Calculations on ordered In0.5Al0.5Sb in R3m (at 8 GPa) with PBE0@PBE yield a calculated band gap E_g of 1.91 eV. Calculations on nickeline (nickel monoarsenide) in P63/mmc (at 15 GPa) with LDA yield a V/N of 12.5 A^3/atom. When NiAs (P63/mmc) at ambient pressure is measured, the volume is 14.07 Å³/atom (diffraction). Calculations on MoHf2N3 in P-3m1 with PET-MAD-S 1.6 (machine-learned potential) yield a G_VRH of 96.49 GPa, an E_Hill of 255.7 GPa, a c11 of 363.3 GPa, a c12 of 196.6 GPa, a c13 of 172.1 GPa and a c33 of 386.1 GPa. Calculations on zincblende beryllium telluride with PBEsol yield a calculated band gap E_g of 1.79 eV. In experiments on BeTe (F-43m), the band gap is 2.8 eV. With r2SCAN, we obtain for FeNiK3O4 in Cmcm a highest spin moment of any atom of 2.720 Bohr magnetons. Calculations on titanium in Fm-3m with PBE yield a V/N of 17.3 A^3/atom. As measured, Ti (P63/mmc) has a volume of 17.66 Å³/atom (diffraction). With r2SCAN, we obtain for Cd2Mg2SSeTe2 in Pmm2 an average electron effective mass of 0.18 m_0. Calculations on Al2Ga6P7As in P3m1 (+0.75% biaxial strain in the (0001) plane) with WC yield a hole effective mass (harmonic mean over directions) of 0.303 m_0. Calculations on VCr3Li3O8 in C2/m with PBE+U yield an E_form of -2.40 eV/atom. With PBEsol, we obtain for ordered W1.5Mo0.5Ru in Amm2 (at 4 GPa) a longest Ru–neighbour distance in the first coordination sphere of 2.826 Å and a volumetric strain of -1.257 %. Calculations on Zn8Co2ZrBa in P-6m2 (spins ferromagnetic) with PBE yield a magnetic moment per atom of 0.16 μB per atom. With PBEsol, we obtain for titanium orthosilicate in F-43m a bulk modulus B_0 of 116 GPa. Calculations on Ni3Ir3GeSi2 in P-6 with PET-OMat-S (machine-learned potential) yield a V/N of 12.8 A^3/atom. With PBE, we obtain for NaLiSi2 in Imm2 a longest Na–neighbour distance in the first coordination sphere of 3.324 Å. With PBE, we obtain for a sheet of BiSbSTe2 (remark: without LO-TO splitting) a top zone-centre optical mode of 214 cm⁻¹. Calculations on NiCo3Si8 in Cmmm (+2% biaxial strain in the (010) plane) with GFN1-xTB (tight binding) yield a strain energy of 4.161 meV/atom and a direction-averaged in-plane stress σ_ip (positive for tension) of 2.573 GPa. With PBEsol+D3, we obtain for Cd6S5Se in P3m1 an average electron effective mass of 0.10 m_0. Calculations on CdPbSSe in R3m (+2% uniaxial strain along [0001], other dimensions held) with PBE yield a strain energy of 2.337 meV/atom and a σ (uniaxial, tension positive) of 1.484 GPa. Calculations on NbFeSe4 in P-6m2 with rev-vdW-DF2 yield a DOS near E_F (about ±0.2 eV) of 0.722 states/eV per atom, a spin polarization near the Fermi level of -15.41 % and a highest spin moment of any atom of 1.629 Bohr magnetons. Calculations on natisite-type lithium titanosilicate with PBEsol yield an average electron effective mass of 2.00 m_0. With rev-vdW-DF2, we obtain for ReSTe in P63mc a DOS near E_F (about ±0.2 eV) of 0.771 states/eV per atom. Calculations on Cu2ZnSiS4 in Pmn21 with PBEsol yield a crystallographic density D_x of 4.119 g/cc, a mean distance to the closest neighbouring atom of 2.195 Å, a lattice parameter a of 7.276 Å, a lattice parameter b of 6.358 Å, a c of 6.080 Å and an average Si-site bond length (4 nearest neighbors) of 2.152 Å. Measurements on it find a density of 3.94 g/cm³ (orthorhombic) and a = 7.437, b = 6.4, c = 6.139 Å (single crystal, 296 K, single-crystal X-ray diffraction, on the paper's own axes). With PET-MAD-S 1.6 (machine-learned potential), we obtain for PtCu2 in C2/m (+1% biaxial strain in the (001) plane) a strain energy of 2.185 meV/atom and a direction-averaged in-plane stress σ_ip (positive for tension) of 2.728 GPa. With PBE, we obtain for Co2EuSi2 in I4/mmm (-1% biaxial strain in the (001) plane) a highest spin moment of any atom of 6.404 Bohr magnetons, a strain energy of 2.276 meV/atom and a direction-averaged in-plane stress σ_ip (positive for tension) of -2.404 GPa. Calculations on Hf3ZrO8 in P-4m2 (+1.5% uniaxial strain along [100]) with PBE (remark: doubtful: the differences between the cells may be largely numerical noise or rounding) yield a hole effective mass (harmonic mean over directions) of 1.259 m_0. With PBE, we obtain for Ag2AuSb2 in Aea2 a DOS near E_F (about ±0.2 eV) of 0.291 states/eV per atom. With r2SCAN, we obtain for AlB2-type ZrB2 in P6/mmm (+1.2% uniaxial strain along [11-20]) (remark: without LO-TO splitting) a top zone-centre optical mode of 770 cm⁻¹. With rigid-ion Morse (force field), we obtain for Sn2ZnMgO6 in R3 (+1.5% biaxial strain in the (0001) plane) a strain energy of 5.356 meV/atom and a direction-averaged in-plane stress σ_ip (positive for tension) of 4.963 GPa. Calculations on ReZnN2 in P63/mmc with LDA yield a calculated band gap E_g of 0.00 eV. With revPBE, we obtain for Mg2Mn4S5Se in P3m1 a hole effective mass (harmonic mean over directions) of 0.582 m_0 and a highest spin moment of any atom of 4.227 Bohr magnetons. Calculations on Zn5Mn3O8 in Cm with PBE+U yield a lattice parameter a of 11.54 Å, a lattice parameter b of 6.698 Å, a c of 5.389 Å and a ∠(a, c) of the conventional cell of 90.10 °. With LDA, we obtain for ZrHf2C3 in Cmmm a DOS near E_F (about ±0.4 eV) of 0.146 states/eV per atom.